DFT results

HSE06 run on Ge4Se3Te (Pm) finished: theoretical energy gap = 1.04 eV
r2SCAN run on Rh8Ga (I4/mmm), on the lattice of Mn8Ga finished: theoretical energy gap = 0.00 eV
GW (G0W0 from r²SCAN) run on BaAl₂TiO₆ (R32, No. 155) finished: theoretical energy gap = 3.32 eV
HSE06 run on HfNi₄Zn₂Ge (P4/mmm, No. 123) finished: theoretical energy gap = 0.00 eV
r2SCAN run on CaInBr₃ (Pnma, No. 62) finished: theoretical energy gap = 2.84 eV
r²SCAN+D4 run on C₆H₂B₂Cl₂Se₄ (P1̄, No. 2), at 2 GPa finished: theoretical energy gap = 2.97 eV
LDA run on TaRuCoGa (F-43m), -1% biaxial strain in the (111) plane finished: theoretical energy gap = 0.00 eV
M06-2X run on Cu2HgSnTe4 (Fmm2) finished: theoretical energy gap = 2.86 eV
r²SCAN+SOC run on Al₂W₂O₇ (C2/m, No. 12), at 2.5 GPa finished: theoretical energy gap = 0.00 eV
evGW@r²SCAN run on Sn₂SeTe (Pmn2₁, No. 31), +0.8% uniaxial strain along [100] finished: theoretical energy gap = 0.77 eV
HSE06 run on MgNi₂Te₃ (P6₃22, No. 182) finished: theoretical energy gap = 0.00 eV
HSE06 run on tellurium dioxide (TeO₂) (Ima2, No. 46) finished: theoretical energy gap = 4.00 eV; vs experiment: TeO2 (P41212): band gap = 3.58 eV (powder, 295 K, diffuse reflectance)